First-principles data

[MACE-MPA-0 (machine-learned potential)] tetragonal V5Ru2Fe (space group I4/mmm, No. 139): bulk modulus = 249 GPa
[EAM (force field)] cubic CoCu3 (space group Pm-3m, No. 221): bulk modulus = 129 GPa
[MACE-MPA-0 (machine-learned potential)] monoclinic Co2PdPtMn8 (space group C2/m, No. 12): bulk modulus = 76 GPa
[DFT (r2SCAN)] In5AlP3Sb3 (space group P3m1): bulk modulus = 55 GPa
[CHGNet 0.3.0 (machine-learned potential)] tetragonal Ba2Fe2OSe2Cl2 (space group I4/mmm, No. 139): bulk modulus = 58 GPa
[PET-OMat-S (machine-learned potential)] tetragonal Os4Ni5 (space group I4/mmm, No. 139): bulk modulus = 265 GPa
[SevenNet-l3i5 (machine-learned potential)] orthorhombic MgCu2SnTe4 (space group Amm2, No. 38): bulk modulus = 40 GPa
[DFT (r2SCAN)] Li2SiSO6 (space group R3): bulk modulus = 125 GPa
[SevenNet-0 (machine-learned potential)] monoclinic Ta2Ti5 (space group C2/m, No. 12): bulk modulus = 126 GPa
[DFT (r2SCAN)] orthorhombic InAlPSb (space group P2221, No. 17): bulk modulus = 62 GPa
[PET-OMat-S (machine-learned potential)] MnNi5 (space group P-62m): bulk modulus = 106 GPa
[PET-OMat-S (machine-learned potential)] orthorhombic NiAgCu6 (space group Pmm2, No. 25): bulk modulus = 140 GPa
[MACE-MPA-0 (machine-learned potential)] monoclinic Ta4Pd3Au (space group Pm, No. 6): bulk modulus = 184 GPa
[DFT (PBEsol)] monoclinic Ta5W2 (space group C2/m, No. 12): bulk modulus = 233 GPa
[DFT (PBEsol)] cubic NbCoNiAl (space group F-43m, No. 216): bulk modulus = 204 GPa
[DFT (PBEsol)] rhombohedral SrGeH6 (space group R-3m, No. 166): bulk modulus = 44 GPa
[PET-OMAD-S (machine-learned potential)] monoclinic Ta5Au (space group C2/m, No. 12): bulk modulus = 193 GPa
[DFT (r2SCAN)] cubic MgIrLi2 (space group F-43m, No. 216): bulk modulus = 68 GPa
[DFT (r2SCAN)] tetragonal K2AlH5 (space group P4/mmm, No. 123): bulk modulus = 22 GPa
[DFT (r2SCAN)] orthorhombic Zr2Ti2Zn (space group Cmmm, No. 65): bulk modulus = 102 GPa
[PET-OMat-S (machine-learned potential)] orthorhombic Fe4Ag3Pt2 (space group Imm2, No. 44): bulk modulus = 109 GPa
[DFT (PBEsol)] hexagonal TiCr2RuC2 (space group P63/mmc, No. 194): bulk modulus = 284 GPa
[DFT (PBEsol)] trigonal Hg3Zn3Se5Te (space group P3m1, No. 156): bulk modulus = 54 GPa
[PET-OMAD-S (machine-learned potential)] orthorhombic GaAlBi2 (space group Pmm2, No. 25): bulk modulus = 41 GPa
[PET-OMat-S (machine-learned potential)] monoclinic Hf4Se3S (space group C2, No. 5): bulk modulus = 138 GPa
[DFT (PBEsol)] B1 TaC: bulk modulus = 347 GPa; vs experiment: bulk modulus = 344 GPa (room-temperature experiment of Brown et al. 1966)
[DFT (PBEsol)] tetragonal LiHg2GaTe4 (space group I-4, No. 82): bulk modulus = 35 GPa
[DFT (PBEsol)] tetragonal Hf5Zn4Al (space group P4/mmm, No. 123): bulk modulus = 125 GPa
[PET-OMAD-S (machine-learned potential)] Hg2Sn2AsSb3 (space group C2): bulk modulus = 45 GPa
[PET-OMat-S (machine-learned potential)] rhombohedral In2Ga5As6Sb (space group R3m, No. 160): bulk modulus = 52 GPa
[PET-OMAD-S (machine-learned potential)] cubic Cs2LiLuI6 (space group Fm-3m, No. 225): bulk modulus = 14 GPa
[DFT (PBEsol)] tetragonal Ba4AsTe2I (space group I4/mmm, No. 139), lattice parameters set to Ba4SbTe2I values: bulk modulus = 25 GPa